{"compound": "Cd2Mn2SSe3", "space_group": "P1", "system": "-1.2% uniaxial strain along [001]", "method": "DFT-PBEsol", "atomic volume [A^3/atom]": 24.7}
{"compound": "Sr2LiAuO4", "space_group": "P4/mmm", "method": "SevenNet-l3i5 (machine-learned potential)", "arithmetic mean of the Voigt and Reuss shear moduli [GPa]": 43.58, "VRH-averaged elastic modulus E [GPa]": 110.2, "Hill-averaged Poisson ratio": 0.265, "longitudinal sound velocity v_l (polycrystalline) [km s⁻¹]": 4.628, "v_t (polycrystal) [km s⁻¹]": 2.617, "Θ_D (elastic) [K]": 355.7}
{"compound": "HCoOCl", "space_group": "P63mc", "system": "spins parallel", "method": "MN15-L", "maximum spin magnetic moment on a single atom [μB]": 2.760}
{"compound": "Pt6In8Si", "space_group": "R-3", "method": "DFT-HSE06", "density of electronic states g(E) within roughly 0.4 eV on either side of the Fermi level [states/eV per atom]": 0.199}
{"compound": "NdCuPb", "space_group": "P6_3/mmc", "method": "TASK", "remark": "not the ground state", "density of electronic states g(E) within roughly 0.2 eV on either side of the Fermi level [states/eV per atom]": 2.125, "degree of spin polarisation around E_F [%]": 69.31, "maximum spin magnetic moment on a single atom [μB]": 3.276}
{"compound": "C5H4N2O3Se2", "space_group": "P-1", "method": "HSE06+D3(BJ)", "conduction-band effective mass [m_e]": 2.62}
{"compound": "MgPb3S3Se", "space_group": "Pmmm", "method": "PET-MAD-S 1.6 (machine-learned potential)", "E_form [eV/atom]": -0.86}
{"compound": "C11H20N2O3", "space_group": "P1", "method": "PET-OMAD-S+D3(BJ) (machine-learned potential)", "atomic volume [A^3/atom]": 8.0, "experiment": "volume = 8.64 Å³/atom (298 K, diffraction)"}